DFT results

Calculations on monoclinic PtAg<sub>3</sub> intermetallic [#12] with PBEsol yield a density of states within about 0.2 eV of the Fermi energy of 0.352 states/eV per atom, an average Fermi velocity of 8.207 10⁵ m/s, a polycrystalline shear modulus in the Voigt-Reuss-Hill approximation of 45.06 GPa, a Hill-averaged Young's modulus of 123.2 GPa, a VRH Poisson's ratio of 0.366 and a speed of sound (longitudinal, polycrystalline) of 3.999 km s⁻¹.
Calculations on trigonal MoV<sub>2</sub>S<sub>4</sub>Se<sub>2</sub> [#164] with r2SCAN+rVV10 (remark: doubtful) yield a c<sub>44</sub> of 16.17 GPa and a VRH Poisson's ratio of 0.237.
Calculations on orthorhombic scandium aluminum nitride Sc<sub>2</sub>AlN<sub>3</sub> [#71] with AM05 yield a calculated band gap E<sub>g</sub> of 0.39 eV.
Calculations on tetragonal AgAlS<sub>2</sub> (silver aluminum sulfide) [#115] with rev-vdW-DF2 yield an atomic volume of 21.3 Å³ per atom. In experiments on AgAlS2 (P3m1), the volume is 18.14 Å³/atom (diffraction).
Calculations on tetragonal barium scandium oxide BaSc<sub>2</sub>O<sub>2</sub> [#139] with BLYP (remark: without LO-TO splitting) yield a highest-frequency Γ mode without LO–TO splitting of 511 cm⁻¹.
With HSE06, we obtain for orthorhombic LaInSb<sub>2</sub>Te<sub>6</sub> [#44] (remark: doubtful) a density of states within about 0.2 eV of the Fermi energy of 0.307 states/eV per atom.
Calculations on Zr6WPt [I4/mmm] with r2SCAN yield a D<sub>calc</sub> of 9.269 g/cm^3, a nearest-neighbor distance averaged over all atoms of 2.928 Å, a lattice parameter a of 4.712 Å, a c lattice constant of 14.95 Å and an average distance from the Zr site to the atoms in its nearest-neighbour shell of 3.140 Å.
With PET-OMAD-S (machine-learned potential), we obtain for FeB-type HfSi [Pnma] (remark: without LO-TO splitting) a highest-frequency Γ mode without LO–TO splitting of 395 cm⁻¹.
Calculations on rhombohedral copper tin chloride Cu<sub>2</sub>SnCl<sub>6</sub> [#148] with LDA yield a formation energy of -0.93 eV atom⁻¹.
Calculations on BaSr2CaS4 [P2/m] with r2SCAN yield a reciprocal of the direction-averaged inverse hole effective mass of 0.572 mₑ and a highest Γ-point phonon frequency of the simulation cell of 266.4 cm⁻¹.
With PET-MAD-S 1.6 (machine-learned potential), we obtain for tetragonal barium gold gallium germanide BaAuGaGe<sub>2</sub> [#119] an atomic volume of 22.6 Å³ per atom.
Calculations on GaSn3C3N [Pm] with HSE06 yield a lattice parameter a of 5.654 Å, a lattice constant b of 3.489 Å, a c lattice constant of 6.003 Å, a D<sub>calc</sub> of 6.671 g/cm^3, a nearest-neighbor distance averaged over all atoms of 2.096 Å and a conventional unit cell angle β of 90.12 degrees.
Calculations on NiSn2 [I4/mcm] with PBEsol+DMFT yield a largest screened d-shell local moment in the paramagnetic phase of 0.044 Bohr magnetons, a maximum instantaneous local moment of a d shell of 0.953 Bohr magnetons and a ratio of the quasiparticle effective mass to the band mass of 1.148.
Calculations on AuGa [P-6m2] with N12 (remark: without LO-TO splitting) yield a highest-frequency Γ mode without LO–TO splitting of 150 cm⁻¹.
Calculations on rhombohedral AgInSe<sub>2</sub> (silver indium selenide) [#166] with r2SCAN+D3(BJ) yield a formation energy of -0.48 eV atom⁻¹. In the lab, AgInSe2 (I-42d) shows a formation enthalpy of -241.8 kJ/mol.
With PBEsol, we obtain for MgSc2Sn [P4/mmm] (remark: without LO-TO splitting) a highest-frequency Γ mode without LO–TO splitting of 276 cm⁻¹.